Simulation summary

When TaTiCo<sub>6</sub> in P-6m2 is calculated with r2SCAN, the density of electronic states g(E) within roughly 0.2 eV on either side of the Fermi level is 0.853 states/eV per atom, the isotropic shear modulus μ (Hill approximation) is 126.7 GPa, the VRH Young's modulus is 325.9 GPa, the elastic constant C<sub>11</sub> is 425.5 GPa, the elastic constant C<sub>12</sub> is 182.8 GPa and the elastic constant C<sub>13</sub> is 146.1 GPa.
We ran PBEsol on cadmium selenide in P6<sub>3</sub>/mmc and found that its density of electronic states g(E) within roughly 0.2 eV on either side of the Fermi level is 0.028 states/eV per atom and its E − E<sub>WZ</sub> is 121.7 meV/atom.
When aluminum (+1% [110] uniaxial strain) is calculated with revPBE, the density of electronic states g(E) within roughly 0.2 eV on either side of the Fermi level is 0.388 states/eV per atom, the average v<sub>F</sub> is 14.92 10⁵ m/s, the ħω_p (directional average) is 12.44 eV, the mean ρ<sub>0</sub> × λ over crystal directions is 5.031 10⁻¹⁶ Ω m², the E<sub>strain</sub> is 0.873 meV/atom and the uniaxial stress (tension positive) is 1.347 GPa. In experiments on unstrained Al (Fm-3m), the plasma energy is 15.2 eV (from fit of measured dielectric function to free-electron model, optical) and the product of resistivity and mean free path is 7.6 10⁻¹⁶ Ω m² (single crystal, by Fuchs' model, residual resistivity against thickness).
When Sc<sub>2</sub>Si in P6<sub>3</sub>/mmc (cell parameters taken from Sc<sub>2</sub>Al) is calculated with PBEsol, the density of electronic states g(E) within roughly 0.2 eV on either side of the Fermi level is 1.385 states/eV per atom, the ħω_p (directional average) is 3.349 eV, the basal-plane Drude plasma energy ħω_p is 2.522 eV, the free-carrier plasma energy in the c direction is 4.575 eV, the mean ρ<sub>0</sub> × λ over crystal directions is 11.07 10⁻¹⁶ Ω m² and the basal-plane resistivity scaling figure of merit (ρ<sub>0λ</sub>) is 18.21 10⁻¹⁶ Ω m².
We ran LDA on TiVC<sub>2</sub> in P4/mmm and found that its density of electronic states g(E) within roughly 0.2 eV on either side of the Fermi level is 0.397 states/eV per atom and its average v<sub>F</sub> is 4.529 10⁵ m/s.
When rhodium metal (under 15 GPa pressure) is calculated with WC, the density of electronic states g(E) within roughly 0.2 eV on either side of the Fermi level is 1.171 states/eV per atom and the average v<sub>F</sub> is 6.606 10⁵ m/s.
We ran LDA on AsGaN2 in P-4m2 and found that its density of electronic states g(E) within roughly 0.2 eV on either side of the Fermi level is 0.226 states/eV per atom.
We ran BLYP on Ag2ZnGe in F-43m (on the lattice of Li2ZnGe) and found that its density of electronic states g(E) within roughly 0.2 eV on either side of the Fermi level is 0.378 states/eV per atom and its average v<sub>F</sub> is 7.953 10⁵ m/s.
We ran PW91 on AgAu<sub>2</sub> in I4/mcm and found that its density of electronic states g(E) within roughly 0.2 eV on either side of the Fermi level is 0.298 states/eV per atom.
We ran PBE on alpha-magnesium metal and found that its density of electronic states g(E) within roughly 0.2 eV on either side of the Fermi level is 0.418 states/eV per atom and its average v<sub>F</sub> is 9.971 10⁵ m/s.
When LiNi2Sn in Fm-3m is calculated with PBEsol, the density of electronic states g(E) within roughly 0.2 eV on either side of the Fermi level is 0.606 states/eV per atom, the average v<sub>F</sub> is 5.369 10⁵ m/s, the isotropic shear modulus μ (Hill approximation) is 30.28 GPa, the VRH Young's modulus is 84.06 GPa, the elastic constant C<sub>11</sub> is 131.8 GPa and the elastic constant C<sub>12</sub> is 122.0 GPa.
When tungsten (biaxially strained by -1% in the (001) plane) is calculated with LDA, the density of electronic states g(E) within roughly 0.2 eV on either side of the Fermi level is 0.470 states/eV per atom, the average v<sub>F</sub> is 8.400 10⁵ m/s, the ħω_p (directional average) is 8.109 eV, the basal-plane Drude plasma energy ħω_p is 8.144 eV, the free-carrier plasma energy in the c direction is 8.038 eV and the mean ρ<sub>0</sub> × λ over crystal directions is 7.404 10⁻¹⁶ Ω m². Experimentally, W (Im-3m) has a product of resistivity and mean free path of 10.1 10⁻¹⁶ Ω m² (film, by Fuchs' model, Fuchs-Sondheimer fit of resistivity against thickness). Experimentally, unstrained W (Im-3m) has a plasma energy of 7 eV (infrared surface-wave interferometry) and a plasma energy of 6.41 eV (Drude fit by eye to infrared optical constants).
When beta-Sn in I41/amd is calculated with PBE+D3(BJ), the density of electronic states g(E) within roughly 0.2 eV on either side of the Fermi level is 0.485 states/eV per atom and the average v<sub>F</sub> is 12.67 10⁵ m/s.
We ran TPSS on Au<sub>2</sub>Na in Fd-3m and found that its density of electronic states g(E) within roughly 0.2 eV on either side of the Fermi level is 0.229 states/eV per atom.
When cobalt aluminide in P4/mmm (cell parameters taken from TiAl) is calculated with PBE, the density of electronic states g(E) within roughly 0.2 eV on either side of the Fermi level is 1.620 states/eV per atom, the average v<sub>F</sub> is 2.206 10⁵ m/s, the DOS spin polarization near E<sub>F</sub> is -69.16 %, the maximum spin magnetic moment on a single atom is 0.865 μB, the ħω_p (directional average) is 4.767 eV and the basal-plane Drude plasma energy ħω_p is 4.109 eV.
When Pb<sub>2</sub>NH in R-3m is calculated with PBEsol, the density of electronic states g(E) within roughly 0.2 eV on either side of the Fermi level is 0.237 states/eV per atom, the average v<sub>F</sub> is 8.119 10⁵ m/s, the isotropic shear modulus μ (Hill approximation) is 28.07 GPa, the VRH Young's modulus is 72.53 GPa, the elastic constant C<sub>11</sub> is 108.5 GPa and the elastic constant C<sub>12</sub> is 35.07 GPa.
When Mo2AsP in P-6m2 is calculated with PBEsol, the density of electronic states g(E) within roughly 0.2 eV on either side of the Fermi level is 0.426 states/eV per atom, the average v<sub>F</sub> is 5.782 10⁵ m/s, the isotropic shear modulus μ (Hill approximation) is 129.3 GPa, the VRH Young's modulus is 324.3 GPa, the elastic constant C<sub>11</sub> is 326.6 GPa and the elastic constant C<sub>12</sub> is 125.1 GPa.
We ran PBEsol on RhPtCu2 in P4/mmm and found that its density of electronic states g(E) within roughly 0.2 eV on either side of the Fermi level is 1.339 states/eV per atom, its average v<sub>F</sub> is 2.596 10⁵ m/s, its DOS spin polarization near E<sub>F</sub> is -25.81 % and its maximum spin magnetic moment on a single atom is 0.571 μB.
When Au2Bi in Fd-3m is calculated with PBEsol, the density of electronic states g(E) within roughly 0.2 eV on either side of the Fermi level is 0.224 states/eV per atom.
When niobium phosphide in Cmcm is calculated with PBE, the density of electronic states g(E) within roughly 0.2 eV on either side of the Fermi level is 0.531 states/eV per atom and the average v<sub>F</sub> is 4.357 10⁵ m/s.
We ran WC on LiCu<sub>2</sub>Zn in Fm-3m and found that its density of electronic states g(E) within roughly 0.2 eV on either side of the Fermi level is 0.288 states/eV per atom and its average v<sub>F</sub> is 10.97 10⁵ m/s.
We ran PBE on RuCu<sub>2</sub>Al in F-43m (remark: doubtful) and found that its density of electronic states g(E) within roughly 0.2 eV on either side of the Fermi level is 0.392 states/eV per atom.
When VZr2N3 in I4/mmm (on the lattice of HfZr2N3) is calculated with r2SCAN, the density of electronic states g(E) within roughly 0.2 eV on either side of the Fermi level is 0.367 states/eV per atom, the DOS spin polarization near E<sub>F</sub> is 41.10 % and the maximum spin magnetic moment on a single atom is 2.148 μB.
When TiWPtCu in P4mm is calculated with r2SCAN, the density of electronic states g(E) within roughly 0.2 eV on either side of the Fermi level is 0.955 states/eV per atom, the average v<sub>F</sub> is 2.241 10⁵ m/s, the ħω_p (directional average) is 3.482 eV, the basal-plane Drude plasma energy ħω_p is 3.810 eV, the free-carrier plasma energy in the c direction is 2.708 eV and the mean ρ<sub>0</sub> × λ over crystal directions is 10.75 10⁻¹⁶ Ω m².